First-principles data

## Pt10NiPd (space group C2/m)
r²SCAN results
remark: doubtful
average volume per atom: 15.1 Å3/atom

## Hf2FeIr (space group P4/mmm)
PBEsol results
average volume per atom: 16.1 Å3/atom

## ordered Ba0.5Sr0.5Zn (space group R3m)
r²SCAN results
cell length a: 4.592 Å
c-axis length: 24.41 Å
density ρ: 3.975 g/cm3
average distance from each atom to its closest neighbor: 3.004 Å

## ZnSn2Se3 (space group I4/mmm), on the lattice of CdSn2Se3
r²SCAN results
reflectance (589 nm): 48.10 %
refractive index n (λ = 589 nm): 4.480
Im(ñ) at 589 nm: 2.121
refractive index n (λ = 193 nm): 1.256
Im(ñ) at 193 nm: 1.739

## GaHf4Ru5 (space group P4/mmm)
r²SCAN results
average volume per atom: 16.2 Å3/atom

## CuInS2SeSr (space group Cmcm)
r²SCAN results
theoretical energy band gap: 0.58 eV

## B4Hf3 (space group Immm)
v2-sregTM results
remark: doubtful: the average over energy may be far from the value at the Fermi level itself, and can even change the other way
density of states N(E) averaged over approximately EF ± 0.2 eV: 0.344 states/eV per atom

## pyrite-type P2Pt (space group Pa-3)
HSEsol results
theoretical Eg^dir: 2.090 eV

## Ba2OTe (space group P4/nmm)
GAM results
average volume per atom: 34.3 Å3/atom
lab value: volume 31.49 Å³/atom (200 K, diffraction)

## AlFe2Zn (space group I4/mmm), spins alternating (110) planes
HSE12 results
net magnetization: 0.10 μB per atom

## Mo7Zr (space group P4/mmm)
PET-MAD-S 1.6 (machine-learned potential) results
B0: 172 GPa

## L12 AgPt3, +2.25% uniaxial strain along [111], other dimensions held
M11-L results
theoretical energy band gap: 0.00 eV

## CPbSiSn (space group Pmm2)
PBEsol results
remark: doubtful
density of states N(E) averaged over approximately EF ± 0.2 eV: 0.319 states/eV per atom

## 2H-AlP, -0.75% biaxial strain in the (0001) plane
GFN1-xTB (tight binding) results
elastic strain energy: 1.181 meV per atom
half-trace of the in-plane stress tensor (compression negative): -1.203 GPa

## Mn2Pd9Zr (space group P4/mmm), +2.4% uniaxial strain along [100], other dimensions held
OFR2 results
density of states N(E) averaged over approximately EF ± 0.4 eV: 0.717 states/eV per atom
spin polarisation near the Fermi level: 3.23 %
largest local spin magnetic moment μ_spin: 3.984 μ_B

## tetragonal LaO4V (space group I41/amd)
rSCAN results
average volume per atom: 15.1 Å3/atom
lab value: LaO4V (P21/c): volume 13.90 Å³/atom (293 K, diffraction)

## As2CrSe6 (space group R3)
HSE06 results
net magnetization: 0.26 μB per atom

## CuPd5 (space group R32)
PBEsol results
density of states N(E) averaged over approximately EF ± 0.2 eV: 1.873 states/eV per atom

## Cl3Np (space group P63/m)
MS0 results
largest local spin magnetic moment μ_spin: 3.971 μ_B

## CoNiSi2 (space group Pmc21), +0.5% biaxial strain in the (001) plane
r²SCAN results
largest Si–ligand distance in the first coordination shell: 2.592 Å
strain component in the direction normal to (001): -0.403 %

## LiRhTaTl (space group F-43m)
PET-OMat-S+D3(BJ) (machine-learned potential) results
average volume per atom: 15.7 Å3/atom

## O8Sn3Zr (space group Cm)
r²SCAN results
Sn-site bond distance averaged over the first neighbor shell: 2.072 Å

## C14H8Se2 (space group P21/c)
LDA results
remark: doubtful
mh* (harmonic average over directions): 3.662 m_0

## CoO6PbRu (space group P312), -0.75% uniaxial strain along [0001]
PBEsol results
density of states N(E) averaged over approximately EF ± 0.2 eV: 0.424 states/eV per atom
spin polarisation near the Fermi level: 40.04 %
largest local spin magnetic moment μ_spin: 0.631 μ_B
elastic strain energy: 0.244 meV per atom
stress along the uniaxial loading direction (positive for tension): -0.488 GPa